Sc₄SbGaN₂ in P6̄m2 was studied in GGA-PBEsol (remark: without LO-TO splitting), where its maximum zone-center phonon frequency (no LO-TO splitting) equals 475 cm⁻¹.
KNaAg2C4N4 in P2/m (at 2 GPa) was studied in HSE (remark: without LO-TO splitting), where its maximum zone-center phonon frequency (no LO-TO splitting) equals 2262 cm⁻¹.
pseudocubic Si₃P₄ in P4̄3m was studied in r²SCAN (remark: without LO-TO splitting), where its maximum zone-center phonon frequency (no LO-TO splitting) equals 517 cm⁻¹. In experiments on Si3P4 (P-43m), the highest zone-centre phonon is 494 cm⁻¹ (nanostructure, infrared absorption).
chalcopyrite silver indium disulfide in I4̄2d (+2% axial strain along [100] at fixed cross-section) was studied in HSE (remark: without LO-TO splitting), where its maximum zone-center phonon frequency (no LO-TO splitting) equals 325 cm⁻¹.
Within GGA-PBEsol, CuAg in P6̄m2 (remark: without LO-TO splitting) is found to have a maximum zone-center phonon frequency (no LO-TO splitting) of 218 cm⁻¹.
Sr₂LaTaSe₆ in R3̄ was studied in PET-OMat-S (machine-learned potential) (remark: without LO-TO splitting), where its maximum zone-center phonon frequency (no LO-TO splitting) equals 232 cm⁻¹.
Within PET-MAD-S 1.6+D3(BJ) (machine-learned potential), YPdP in F-43m (remark: without LO-TO splitting) is found to have a maximum zone-center phonon frequency (no LO-TO splitting) of 206 cm⁻¹.
Within MACE-MPA-0 (machine-learned potential), Mn₇S₃Te₄ in Imm2 (lattice parameters set to Zn₇S₃Te₄ values) (remark: without LO-TO splitting) is found to have a maximum zone-center phonon frequency (no LO-TO splitting) of 314 cm⁻¹.